| Formula | Space group | Theory | Remark | net spin moment [Bohr magnetons per atom] | experiment |
|---|---|---|---|---|---|
| CsZnAs | P6_3/mmc | r²SCAN+rVV10 | - | 0.00 | - |
| La2Be4O7 | P312 | DFT-r2SCAN | - | 0.00 | - |
| CoGeP | F-43m | DFT-r2SCAN | - | 0.00 | - |
| BaTaIr5B2 | P4/mmm | DFT-PBE | - | 0.00 | - |
| UAu4Al4 | I4/mmm | DFT-r2SCAN | - | 0.00 | - |
| CrF2 | P4_2/mnm | r²SCAN+U | - | 1.33 | - |
| MnPtSi | Pnma | DFT-PBE | - | 1.01 | saturation moment per atom = 1 μB (orthorhombic TiNiSi-type, in a saturating field, 2 K, pulsed-field magnetisation up to 600 kOe) |
| ZnSiP2 | Pna2_1 | HSEsol | - | 0.00 | - |
| gamma-MoC | P-6m2 | DFT-r2SCAN | - | 0.00 | - |
| FeSi-type RuGe | - | DFT-r2SCAN | - | 0.00 | - |
| GeIrO4 | P-42_1m | r²SCANh | - | 0.00 | - |
| KFeThO4 | P4/nmm | r²SCAN+U | - | 0.00 | - |
| LaPS | Pnma | r²SCAN+rVV10 | - | 0.00 | - |
| Ta2AlB6 | P6/mmm | DFT-PBE | - | 0.00 | - |
| MgPt | P4/mmm | DFT-r2SCAN | - | 0.00 | - |
| LuScO3 | Cmcm | DFT-HSE06 | - | 0.00 | - |
| NaOH | P2_13 | DFT-r2SCAN | - | 0.00 | - |
| Ba2Mn2O5 | Cmcm | r²SCAN+U | - | 0.00 | - |
| S3O5F6 | P1 | r²SCAN+D4 | - | 0.00 | - |
| BiI3 | P42212 | DFT-PBE | - | 0.00 | - |
| PCl4 | P1 | r²SCAN+D4 | - | 0.00 | - |
| Ba2TmBiO6 | C2/m | DFT-PBE | 4f moments left out | 0.00 | - |
| NiFeOF3 | P-42_1m | r²SCAN+U | - | 0.00 | - |
| PdGeI6 | R-3 | rev-vdW-DF2 | - | 0.00 | - |
| Nb2Bi | I4/mmm | DFT-r2SCAN | - | 0.00 | - |
| GdB2C2 | P4/mbm | DFT-PBE | - | 0.00 | - |
| FeOCl·4H2O | P4/m | r²SCAN+rVV10 | - | 0.00 | - |
| Cs5MnO4 | P-1 | DFT-r2SCAN | - | 0.00 | - |
| CoFeMo2N4 | P21/m | DFT-r2SCAN | - | 0.00 | - |
| Ta4Re3Si | I4/mcm | DFT-r2SCAN | - | 0.00 | - |
| Y2AgF7 | R-3m | DFT-r2SCAN | - | 0.00 | - |
| Ru2TiSb | I4/mmm | DFT-r2SCAN | - | 0.00 | - |